r²SCAN gives B₅AlN₄P₂ (R3) ((0001) in-plane biaxial strain of +1%) a hole conductivity effective mass (directional harmonic mean) of 0.813 m0, a strain energy E_s of 3.519 meV per atom and an average in-plane stress (σ_xx + σ_yy)/2 (tensile > 0) of 6.431 GPa.

GLLB-SC predicts that Li₂TeCl₆ (P-31m) (uniaxial [1-100] strain of +4.5%) has a calculated band gap E_g of 4.23 eV.

r²SCAN gives Ga₅AlP₂As₄ (Pmm2) (+3.6% shear deformation between [010] and [001]) a CBM effective mass of 0.18 m0.

r²SCAN gives Al2Ti2O7 (C2/c) (+1.5% uniaxial strain along [001]) a length of lattice vector a of 6.847 Å, a b-axis length of 7.876 Å, a length of lattice vector c of 10.42 Å, a density of 3.299 g/cm³, a mean NN distance of 1.789 Å and a shortest center-to-vertex distance in the O coordination polyhedron of 1.759 Å.

LDA gives VPt5 (P4/mmm) an electronic DOS in a window of about ±0.2 eV centered on the Fermi energy of 1.156 states/eV per atom.

r²SCAN gives Ti₂CoNiGe₂ (Pmc2₁) a calculated band gap E_g of 0.00 eV.

rVV10 gives C4H8N10O8 (P-1) an atomic volume of 9.7 Å3/atom. Experimentally, it has a volume of 9.79 Å³/atom (296 K, diffraction).

HSE predicts that CdPbO3 (R-3) has an E_form of -0.95 eV atom⁻¹.

r²SCAN predicts that IrPd₃Ge₄ (Pm) has an E_form of -0.43 eV atom⁻¹.

PET-MAD-S 1.6 (machine-learned potential) predicts that Mg₆S₂Se₃Te (Pm) has a lowest q = 0 optical phonon frequency ν_opt (minus sign if imaginary) of 46.84 cm⁻¹.

PBEsol+DMFT gives Ni₅PbSi (P4/mmm) a largest screened d-shell local moment in the paramagnetic phase of 0.039 μB, a maximum short-time (τ = 0) d-shell moment of 0.971 μB and a m*/m_band of 1.344.

GGA-PBEsol predicts that post-perovskite iron(III) oxide ((010) in-plane biaxial strain of +2.4%) has an electronic DOS in a window of about ±0.2 eV centered on the Fermi energy of 0.956 states/eV per atom, a spin polarization around the Fermi energy of -98.35 % and a largest local magnetic moment (spin contribution) of 3.728 μB. Experimentally, unstrained Fe2O3 (α, R-3c) has an ordered moment of 4.9 μB (for Fe).

GGA-PBEsol gives Mg₂GaAl₂ (P2/m) a lowest q = 0 optical phonon frequency ν_opt (minus sign if imaginary) of 71.65 cm⁻¹.

r²SCAN predicts that Ir₂PtNiSi₄ (Amm2) (remark: doubtful) has a b-axis length of 5.940 Å.

r²SCAN predicts that SrB₂PbSe₆ (R-3) has a density of 4.670 g/cm³, a mean NN distance of 2.147 Å, a length of lattice vector a of 6.582 Å, a length of lattice vector c of 22.46 Å and a d_avg (Se site to first-shell neighbours) of 1.935 Å.

HSE predicts that SrZn₃Ga (I4mm) ((110) in-plane biaxial strain of +1.5%) has an electronic DOS in a window of about ±0.2 eV centered on the Fermi energy of 0.356 states/eV per atom.